First-principles data

crystal & space group & system & method & remark & result & measured \\
\hline
Ga$_{4}$Al$_{4}$As$_{7}$Sb & Cm, monoclinic & Ge at the Al position (GeAl) (site 4 of 4), 1 out of 8 & DFT (LDA) & doubtful & net magnetic moment of the simulation cell (spin only) 0.000 μB; maximum local spin moment 0.000 μB & - \\
Y$_{2}$IrGe & - & slab cut parallel to the (010) plane, ~8 Å thick, indexed on the ordered crystal's axes & DFT (LDA) & - & work function φ 3.4 eV & - \\
TiNb$_{2}$Ru$_{3}$ & P4/mmm, tetragonal & (110) face, film thickness 10.7 Å & MS0 & doubtful: it includes the strain energy of another functional's geometry & surface energy γ 2.5 J m⁻² & - \\
Cd$_{3}$HgS$_{4}$ & Pm, monoclinic & Mn at the Cd position (MnCd) (site 2 of 3), 1 out of 12 & DFT-PBEsol & - & net magnetic moment of the simulation cell (spin only) 5 μB; maximum local spin moment 4.130 μB & - \\
ScBiSe & P4/nmm, tetragonal & neutral interstitial O atom (O$_{i}$), 24-atom simulation cell, with respect to the elemental phases & DFT-HSE06 & doubtful: it includes the strain energy of another functional's geometry & ΔE$_{f}$ -4.0 eV & - \\
HgZn2Se3 & Cc & Au substituting for Hg, 1 in 6 & DFT-r2SCAN & - & substitution energy E$_{sub}$ 1.3 eV & - \\
SrHgPb & P6$_{3}$mc, hexagonal & (11$\bar{2}$0) face, film thickness 10.0 Å & DFT-PBEsol & doubtful & density of states within about 0.2 eV of the Fermi energy 0.229 states/eV per atom & - \\
Pd$_{2}$AsTe & P$\bar{6}$m2, hexagonal & - & DFT-r2SCAN & - & formation enthalpy -0.3 eV per atom & - \\
InMnI$_{3}$ & - & slab cut parallel to the (110) plane, roughly 8 angstroms thick, using the ordered phase's crystallographic axes, outermost iodine atoms replaced by bromine & PBEsol+DMFT & - & maximum PM-phase persistent d-shell moment 4.841 μB; maximum instantaneous local moment of a d shell 4.857 μB & - \\
Ir2W2PO9 & Pm & middle pair & vdW-DF3-opt2 & - & density of states within about 0.4 eV of the Fermi energy 0.296 states/eV per atom & - \\
ZrNi$_{2}$Ge$_{3}$ & I4/mmm, tetragonal & (101) face, film thickness 7.7 Å & SOGGA & - & work function φ 4.7 eV & - \\
Pb$_{2}$CGe & R3m, rhombohedral & (11$\bar{2}$0) face, film thickness 8.1 Å & DFT-PBEsol & - & ⟨d$_{NN}$⟩ 2.265 Å; z$_{max}$ − z$_{min}$ of the slab's atomic positions 6.508 Å; minimum nearest-neighbour distance 1.877 Å & - \\
In$_{4}$Bi$_{2}$SeS & F222, orthorhombic & - & DFT-r2SCAN & - & density of states within about 0.4 eV of the Fermi energy 0.294 states/eV per atom; energy of mixing ΔE$_{mix}$ (reference states: In$_{2}$BiSe and In$_{2}$BiS, both in space group I41/amd) 1.784 meV/atom & - \\
Cu3PSe4 & I-42m & Mo substituting for P, 1 in 5 & DFT-r2SCAN & - & lattice parameter a 5.508 Å; cell parameter along the c axis 10.87 Å; mean distance between the dopant and its 4 nearest neighbours 2.396 Å; relative change in mean atomic volume 0.825 % & - \\
FePd$_{2}$SeS & Ima2, orthorhombic & - & DFT-HSE06 & - & density of states within about 0.4 eV of the Fermi energy 0.257 states/eV per atom & - \\
RhPt & P4/nmm, tetragonal & (101) face, film thickness 10.2 Å & r²SCAN+SOC & doubtful: it includes the strain energy of another functional's geometry & surface energy γ 2.2 J m⁻² & - \\
In2Ga2AlSb5 & I-4m2 & - & r²SCAN+D3(BJ) & doubtful: it includes the strain energy of another functional's geometry & formation enthalpy -0.2 eV per atom & - \\
Ba$_{2}$Zn$_{4}$In$_{3}$Sn & P$\bar{4}$m2, tetragonal & - & DFT-r2SCAN & - & density of states within about 0.4 eV of the Fermi energy 0.391 states/eV per atom & - \\
BiSeCl & P21/m & - & MACE-MPA-0+D3(BJ) (machine-learned potential) & - & Hill-averaged shear modulus G$_{H}$ 8.76 GPa; Young's modulus (Voigt–Reuss–Hill average) 22.73 GPa; Poisson's ratio ν$_{H}$ in the Hill approximation 0.298 & - \\
Ta$_{4}$AuSiC$_{2}$ & P$\bar{6}$m2, hexagonal & (11$\bar{2}$0) face, film thickness 7.9 Å & SOGGA & doubtful: it includes the strain energy of another functional's geometry & surface energy γ 2.9 J m⁻² & - \\
Hf3S4Te2 & C2/m & Nb substituting for Hf (5-fold site), 1 in 9 & PET-OMAD-S (machine-learned potential) & doubtful: it includes the strain energy of another functional's geometry & substitution energy E$_{sub}$ 2.0 eV & - \\
NiSn$_{4}$ & P4/nbm, tetragonal & (100) face, film thickness 9.4 Å & DFT-HSE06 & - & theoretical band gap 0.0 eV & - \\
SrCuGa2Al & I-4m2 & (100) surface, 10.5 Å film & r²SCAN+SOC & - & density of states within about 0.2 eV of the Fermi energy 0.460 states/eV per atom & - \\
SrZn3 & C2/m & (100) surface, 15.2 Å film & DFT-HSE06 & - & theoretical band gap 0.0 eV & - \\
RuI$_{3}$ & - & Pt at the Ru position (PtRu) in a sheet, 1 out of 8 & DFT-r2SCAN & - & work function φ 5.4 eV & - \\
Sb2Se2Te & R-3m & V substituting for Sb, 1 in 14 & rVV10 & doubtful & substitution energy E$_{sub}$ -0.4 eV & - \\
BaZrO$_{3}$ & I4/mcm, tetragonal & C at the O position (CO) (6-fold site), 1 out of 24 & DFT-r2SCAN & doubtful & maximum local spin moment 1.168 μB & - \\
Ta2AlC MAX phase & P63/mmc & In substituting for Ta, 1 in 16 & vdW-DF3-opt1 & doubtful: it includes the strain energy of another functional's geometry & substitution energy E$_{sub}$ 3.6 eV & - \\
NiCl$_{2}$ & P6$_{3}$mc, hexagonal & - & DFT-HSE06 & - & theoretical maximum bandgap in the neighbourhood of the Fermi energy 4.126 eV; theoretical HOMO-LUMO energy gap ΔE$_{HL}$ 4.126 eV; maximum local spin moment 1.675 μB & NiCl2 (CdCl2 type, R-3m): ordered moment = 2.11 μB (for Ni); NiCl2 (R-3m): band gap = 4.7 eV (single crystal, 100 K, photoconductivity) \\
MgTiCuIn & - & slab cut parallel to the (110) plane, roughly 11 Å in thickness, outermost In sites occupied by Sn & DFT-r2SCAN & - & net magnetic moment μ 0.3 Bohr magnetons per atom & - \\
CuPt-ordered In$_{2}$PAs & - & (11$\bar{2}$0) face, film thickness 8.5 Å & DFT-PBEsol & - & ionization potential (IP) 5.1 eV & - \\
CsCo$_{2}$Se$_{2}$ & I4/mmm, tetragonal & Zn at the Co position (ZnCo), 25% Zn doping & WC & - & density of states within about 0.4 eV of the Fermi energy 0.660 states/eV per atom & - \\